Simulation summary

Calculations on rock-salt MnO [Fm-3m] (double counting: following, kelvin: 600) with PBEsol+DMFT at 600 K yield a magnetic-ion character at the poorer band edge in DMFT, set to 0 if gapless or if a wide band determines the gap of 0.0 % and a DMFT lasting moment m averaged over the Mn sites of 4.8 μB.
Calculations on Ga2 Ti5 V1 [#115] with GGA-PBEsol yield an atomic volume of 15.2 Å3/atom.
Calculations on potassium chromium trifluoride (KCrF3) [#152] with r2SCAN+U yield a volumetric mass density of 3.37 g/cm3 and an energy above the convex hull of competing phases of 51 meV per atom.
Calculations on Zr2Fe3Ni [R-3m] with r²SCAN yield an atomic volume of 14.5 Å3/atom.
Calculations on F3 Hg1 Mo1 [#221] with r2SCAN+U yield an E_form of -2.01 eV/atom.
With GGA-PBE, we obtain for Al5 La1 Ni2 [#71] a magnetization M of 0.00 μB/atom.
With GGA-PBE, we obtain for ScAlO3 perovskite [Pnma] an atomic volume of 9.5 Å3/atom. Experimentally, ScAlO3 (Pnma) has a volume of 9.30 Å³/atom (283 K, diffraction).
Calculations on Fr2NaSbCl6 [R-3m] with HSEsol yield a calculated minimum direct band gap of 4.21 eV, a calculated SOC-corrected band gap of 3.80 eV, a volumetric mass density of 4.18 g/cm3 and an energy above the convex hull of competing phases of 9 meV per atom.
With r²SCAN, we obtain for B2 Fe2 Th1 [#139] an E_form of -0.28 eV/atom.
With r²SCAN, we obtain for C1 Ge2 Nb1 V5 [#38] a magnetization M of 0.08 μB/atom.
With diffusion Monte Carlo on cohesion (with LDA's fixed nodes, against r2SCAN), we obtain for F2 I1 K2 Na1 [#123] a DMC correction to the cohesive energy of 0.05 eV/atom.
Calculations on Ge3O3(BO3)2 [P-6m2] with GGA-PBE yield an atomic volume of 27.2 Å3/atom.